Simulation summary

- trigonal AgCuCl2 in P3m1, no. 156, +1.2% isotropic strain within the (0001) plane: PBE lowest q = 0 optical phonon frequency ν_opt (minus sign if imaginary) 23.81 cm^-1
- zinc-blende ScN in F-43m: r2SCAN electron band mass 0.85 mₑ
- ZnBi2Te4, nanosheet: HSE06@PBE calculated smallest valence-to-conduction band gap at the same k-point 1.553 eV
- cubic In4AsN3 in P-43m, no. 215, under uniaxial strain of +2.25% in the [111] direction, other dimensions fixed: r²SCANh (remark: doubtful: the k-mesh, or the interpolation on it, may be too coarse) calculated VBM–CBM gap 0.25 eV
- orthorhombic SnSiGe2 in Pmm2, no. 25, -2% isotropic strain within the (010) plane: GFN1-xTB (tight binding) volume per atom 25.2 Å3/atom
- trigonal Cd3MgSe2Te2 in P3m1, no. 156: SevenNet-l3i5+D3(BJ) (machine-learned potential) volume per atom 31.2 Å3/atom
- rhombohedral BiSbSTe2 in R3m, no. 160: HSE06@PBE calculated smallest valence-to-conduction band gap at the same k-point 0.178 eV
- α-GeSe in Pnma, no. 62, -1.5% uniaxial deformation along [001]: r²SCAN+rVV10 calculated smallest valence-to-conduction band gap at the same k-point 1.006 eV [measured: unstrained GeSe (Pnma): smallest direct gap = 1.15 eV (single crystal, room-temperature absorption)]
- rhombohedral Al2PAs in R3m, no. 160: PBEsol calculated smallest valence-to-conduction band gap at the same k-point 2.123 eV
- Sc2InAlN4 in P2/m, -1% biaxial strain in the (010) plane: PBE volume per atom 11.0 Å3/atom
- GaAlP2 in R3m, +4.5% biaxial strain in the (0001) plane: PBEsol volume per atom 21.7 Å3/atom
- TiFeH2 in Cmmm, started as P2/m: r2SCAN (remark: not the ground state) magnetic moment per atom 0.35 μ_B/atom
- orthorhombic In7N2P3As2 in Imm2, no. 44: PBEsol calculated density 5.576 g/cm3, nearest-neighbor distance averaged over all atoms 2.420 angstrom, length of lattice vector a 4.029 angstrom, b-axis lattice constant 4.032 angstrom, lattice constant c 39.40 angstrom, mean first-shell distance at the In site 2.434 angstrom
- Ti3Ru5 in Im-3m, on the lattice of Ti3Fe5: PBE D(E) averaged from about 0.2 eV below to about 0.2 eV above EF 0.883 states/eV per atom, spin polarization ratio near the Fermi energy -8.80 %, largest single-site spin moment (m_max) 0.538 μ_B
- h-BN in P63/mmc, no. 194, -2.4% uniaxial deformation along [0001]: LDA volume per atom 8.5 Å3/atom [measured: unstrained BN (P63/mmc): volume = 9.04 Å³/atom (diffraction)]
- tetragonal NaPb5 in P-421m, no. 113: PBEsol+D3(BJ) calculated VBM–CBM gap 0.00 eV